Calculated properties

r2SCAN run on NaBiHf2O6 in Fm-3m finished: calculated band gap = 1.4 eV
PBEsol run on WTiSe3Te, two-dimensional (2D) nanosheet, under an in-plane biaxial strain of +1.5% (remark: doubtful) finished: work function Φ = 5.5 eV
mBJ run on ordered In0.5Ga0.5N in P3m1 finished: calculated smallest valence-to-conduction band gap at the same k-point = 1.301 eV [experiment: In0.5Ga0.5N (alloy, wurtzite, P63mc): band gap = 1.75 eV (film, 295 K, optical absorption)]
GFN1-xTB (tight binding) run on NbMoSSe3 in P3m1 (remark: doubtful: it relaxed to a cell whose proportions differ from the given one's by over 8%; without LO-TO splitting) finished: top zone-centre optical mode = 352 cm^-1
revPBE run on HfNb3N4 in Pmm2 (remark: doubtful: it includes the strain energy of another functional's geometry) finished: energy relative to the ordered Imm2 structure = 0.984 meV per atom
PBE run on InGaAl2O6 in Cm, +0.5% [100] uniaxial strain (remark: doubtful) finished: direction-averaged hole mass mh (harmonic mean) = 3.797 m₀
SevenNet-l3i5 (machine-learned potential) run on MnFe2Pt4Co5 in Pmmm finished: VRH shear modulus G = 90.65 GPa, Hill-averaged Young's modulus = 238.1 GPa, Voigt-Reuss-Hill Poisson ratio ν_VRH = 0.313, aggregate compressional wave velocity VP = 4.958 km s⁻¹, transverse elastic wave velocity in the polycrystal = 2.586 km s⁻¹, elastic Debye temperature θD = 369.4 K
PBE run on trigonal Te in P3121, biaxially strained by +1% in the (0001) plane finished: average volume per atom = 36 Å³/atom [experiment: unstrained Te (P3121): volume = 34.00 Å³/atom (diffraction)]
AM05 run on Ca2Y2CSb2 in P-6m2 finished: calculated band gap = 0.0 eV
optB88-vdW run on TaWS4, two-dimensional (2D) nanosheet finished: lowest zone-center optical phonon frequency (negative if imaginary) = 115.2 cm^-1
PBE run on Li2NbSbO6 in R3 finished: unit-cell parameter a = 5.282 Å, c-axis length = 14.53 Å, density = 4.607 g/cc, mean distance to the closest neighbouring atom = 1.993 Å
GFN1-xTB (tight binding) run on Ge3Si11 in R3m finished: calculated band gap = 0.5 eV
SevenNet-0 (machine-learned potential) run on Ru, at 2.5 GPa finished: average volume per atom = 14 Å³/atom [experiment: Ru (P63/mmc) at ambient pressure: volume = 13.55 Å³/atom (diffraction)]
PBE run on ordered PtGe0.25Si0.75 in Pm, -1.6% [010] uniaxial strain finished: longest Pt bond length in the first coordination shell = 3.062 Å, average transverse strain = 0.624 %
PBEsol run on MnSbO3 in R3m finished: E_form = -1.5 eV per atom
Tersoff (force field) run on ordered Ge0.75Si0.25 in C2/m, biaxially strained by -0.8% in the (100) plane finished: lowest zone-center optical phonon frequency (negative if imaginary) = 162.9 cm^-1
PBE0@PBE run on WSSe, two-dimensional (2D) nanosheet, under an in-plane biaxial strain of +1.6% (remark: doubtful) finished: E_vac − E_VBM = 6.4 eV
MACE-MPA-0 (machine-learned potential) run on MoCoGe in P-62m finished: VRH shear modulus G = 70.66 GPa, Hill-averaged Young's modulus = 191.2 GPa, C11 = 288.8 GPa, C12 = 170.1 GPa, C13 = 188.2 GPa, C33 = 282.4 GPa
PBEsol run on Ba2ZrSnO6 in P4/mmm, -1% [001] uniaxial strain finished: average volume per atom = 14 Å³/atom
MACE-MPA-0 (machine-learned potential) run on BaCO3 in R32 finished: average volume per atom = 18 Å³/atom [experiment: BaCO3 (Pnma): volume = 15.23 Å³/atom (298 K, diffraction)]
MACE-MPA-0 (machine-learned potential) run on SnGeC3 in R3m finished: average volume per atom = 13 Å³/atom
r2SCAN+rVV10 run on PbH4 in Cmcm (remark: doubtful: it includes the strain energy of another functional's geometry) finished: E_form = 0.2 eV per atom
PBE0 run on NaCa2LaTi4O12 in P-42m finished: calculated band gap = 4.1 eV
PBEsol run on MnCd2ZnO4 in P3m1, cell parameters taken from MgCd2ZnO4 finished: calculated band gap = 0.0 eV
PBEsol run on In2GaAl3S9, two-dimensional (2D) nanosheet, cell parameters taken from In2GaSb3S9 finished: mean distance to the closest neighbouring atom = 2.368 Å, out-of-plane distance between the outermost atoms = 5.827 Å, Al-site bond length averaged over the 6 nearest neighbours = 2.571 Å
GFN1-xTB (tight binding) run on 4H-SiC in P63mc, biaxially strained by +1.6% in the (11-20) plane finished: direction-averaged hole mass mh (harmonic mean) = 0.991 m₀, E_strain = 8.023 meV per atom, direction-averaged in-plane stress σip (positive for tension) = 7.000 GPa [experiment: unstrained SiC (4H, P63mc): hole mass = 1 m_e (300 K)]
PBEsol run on ordered Ge0.875Si0.125 in C2/m finished: minimum first-shell distance around Ge = 2.410 Å, longest Ge bond length in the first coordination shell = 2.466 Å
PBEsol run on NaLiNb2O6 in R3, at 4 GPa finished: unit-cell parameter a = 5.273 Å, c-axis length = 13.66 Å, density = 4.722 g/cc, mean distance to the closest neighbouring atom = 1.946 Å, minimum first-shell distance around Li = 2.135 Å, ΔV/V0 = -3.320 %
r2SCAN run on RuPt in P-6m2, biaxially strained by -1.5% in the (11-20) plane finished: unit-cell parameter a = 2.736 Å, c-axis length = 4.339 Å, density = 17.20 g/cc, mean distance to the closest neighbouring atom = 2.689 Å, minimum first-shell distance around Pt = 2.689 Å, longest Pt bond length in the first coordination shell = 2.804 Å
LAK run on LiGaO2 in P4/mmm, +0.8% [001] uniaxial strain finished: conduction-band effective mass = 0.21 m₀
HSEsol run on TlGaSSe, two-dimensional (2D) nanosheet (remark: doubtful) finished: electron affinity = 4.7 eV
PET-MAD-S 1.6+D3(BJ) (machine-learned potential) run on rhombohedral Al4C3 in R-3m, biaxially strained by +1.5% in the (0001) plane finished: E_strain = 6.320 meV per atom, direction-averaged in-plane stress σip (positive for tension) = 5.767 GPa